First-principles data

- CsCl-type CsI (space group Pm-3m): vdW-DF-cx (remark: without LO-TO splitting) highest phonon wavenumber at q = 0 (without LO–TO splitting) 63 cm⁻¹ [experiment: highest zone-centre phonon 63.71 cm⁻¹ (measured phonon dispersion)]
- orthorhombic Bi2S3: revPBE+D3 cell volume per atom 24 Å3/atom [experiment: volume 25.11 Å³/atom (diffraction)]
- wurtzite GaN: revPBE compression modulus 164 GPa [experiment: bulk modulus 187 GPa (wurtzite, bulk material, high-pressure X-ray diffraction)]
- B20 FeGe (space group P213): r²SCAN+rVV10 ΔHf 0.1 eV atom⁻¹
- half-Heusler ZnLiP: PBEsol cell volume per atom 15 Å3/atom [experiment: volume 16.08 Å³/atom (diffraction)]
- CdI2-type TiCl2 (space group P-3m1): PBE0 cell volume per atom 27 Å3/atom
- Ga2BaSi2O8 (space group C2/c): BLYP ΔHf -2.6 eV atom⁻¹
- hexagonal perovskite Ta4Ba5O15: revTPSS cell volume per atom 14 Å3/atom [experiment: volume 14.23 Å³/atom (diffraction)]
- Ba3Sr2Ti5O15 (barium strontium titanium oxide) (space group C2/m), at the r2SCAN geometry: an optimally tuned hybrid with spin-orbit coupling calculated bandgap energy 3.4 eV [experiment: Ba0.6Sr0.4TiO3 (alloy, Pm-3m): optical gap 3.1 eV (ceramic, UV-vis absorption)]
- Ce7Ni3 intermetallic (space group P6_3mc): BLYP compression modulus 33 GPa [experiment: bulk modulus 24.6 GPa (298 K, isothermal)]
- Ga4Pb4GeS12 (space group P-42_1c): RPBE cell volume per atom 27 Å3/atom [experiment: volume 23.43 Å³/atom (293 K, diffraction)]
- Al2MgO4 spinel: PBE0 (remark: of the electrons alone, at long wavelengths) refraction index 1.69, double refraction 0.000 [experiment: refractive index 1.718 (spinel, at 589 nm)]